Calculations on Rb2PdSSe in Imm2, #44 with DFT-PBEsol yield an atomic volume of 27.1 A^3/atom.

Calculations on W2GeSi3 in P4/nmm with DFT-PBEsol yield an atomic volume of 13.7 A^3/atom.

With MACE-MPA-0 (machine-learned potential), we obtain for CoAuCu in P3m1, #156 an atomic volume of 14.0 A^3/atom.

With DFT-PBEsol, we obtain for Tl3VO4 in Imm2, #44 (-1.5% strain applied along the [100] axis) an atomic volume of 19.1 A^3/atom.

With DFT-PBEsol, we obtain for BaIrRhO6 in P312, #149 (-1% strain applied along the [0001] axis) an atomic volume of 14.5 A^3/atom.

With DFT (LDA), we obtain for Mg3Cd2HgS6 in P3m1, #156 an atomic volume of 23.5 A^3/atom.

Calculations on CoPdCu2N in P4/mmm, #123 with DFT-PBEsol yield an atomic volume of 10.9 A^3/atom.

With DFT (LDA), we obtain for Mg2Zn2S3Te in Amm2, #38 an atomic volume of 22.4 A^3/atom.

With Stillinger-Weber (force field), we obtain for CdS in P6_3mc, #186 an atomic volume of 24.8 A^3/atom. In the lab, CdS (F-43m) shows a volume of 24.81 Å³/atom (diffraction).

Calculations on VRuPtPd in Pmmm, #47 with DFT-r2SCAN yield an atomic volume of 14.0 A^3/atom.

With rSCAN, we obtain for quartz (SiO2) in P3_221, #154 an atomic volume of 12.6 A^3/atom. Experiment gives it a volume of 12.55 Å³/atom (diffraction).

With SevenNet-0 (machine-learned potential), we obtain for BaCdOSe in P6_3mc, #186 (+0.75% biaxial strain parallel to (0001)) an atomic volume of 26.7 A^3/atom.